Computed values

When AlFe2B2 (Cmmm) is measured, the net moment is 0.48 μB/atom (at 2 K, by magnetometry, on a single crystal). r2SCAN predicts that AlFe₂B₂ MAB phase has a magnetization M of 0.6 Bohr magnetons per atom.
r2SCAN predicts that CuAg₉ (No. 83) has a lattice parameter a of 6.435 Å, a unit-cell edge length c of 4.040 Å, a mass density of 10.27 g/cm^3, an average nearest-neighbor distance of 2.831 Å and a minimum atomic pair distance r_min of 2.816 Å.
LDA gives CoFeB₂ (No. 38) (remark: doubtful: it includes the strain energy of another functional's geometry) a ΔH_mix relative to FeB (Cmcm) and CoB (Cmcm) of 1.187 meV atom⁻¹.
PBEsol+DMFT predicts that chromium diarsenide (No. 34) has a largest paramagnetic-state d-shell local moment at long times of 2.386 μ_B and an instantaneous d-shell moment (maximum over sites) of 2.817 μ_B.
In the lab, HfO2 (phase not stated) shows an electron affinity of 2.7 eV. PBEsol predicts that a (100)-oriented hafnium oxide surface (No. 12) (film 7.7 angstroms in thickness) has an electron affinity of 3.0 eV.
HSE06 predicts that a (001)-oriented SnTaTi surface (No. 139) (film 14.6 angstroms in thickness) has a density of states within about 0.2 eV of the Fermi energy of 0.313 states/eV per atom.
r2SCAN predicts that a (10-11)-oriented Bi₂Sn₄P surface (No. 166) (film 7.4 angstroms in thickness) (remark: doubtful) has a density of states within about 0.2 eV of the Fermi energy of 0.428 states/eV per atom.
MVS predicts that a (100)-oriented WVTi surface (No. 129) (film 10.8 angstroms in thickness) has a density of states within about 0.2 eV of the Fermi energy of 1.124 states/eV per atom.